First-principles data

At the GGA-PBE level, Hf₂Pb₃C₃Sn₂ [R3m] (at 6 GPa) shows a mean atomic volume of 20.9 A^3/atom.
Experimentally, Ge (4-layer polytype, P63/mmc) at ambient pressure has a highest zone-centre phonon of 299 cm⁻¹ (powder, Raman). According to optB88-vdW, 2H-germanium (at 1.5 GPa) (remark: without LO-TO splitting) has a highest-frequency Γ mode without LO–TO splitting of 282 cm⁻¹.
At the HSE06@PBE level, Ga₄Al₂P₅Sb [Cm] (+1.6% biaxial strain in the (010) plane) shows a computed minimum direct energy gap of 1.184 eV.
At the PBE+D3(BJ) level, W2SSe3 [P-6m2] shows a relative energy E_rel (reference: P3m1 ordering) of 1.046 meV atom⁻¹.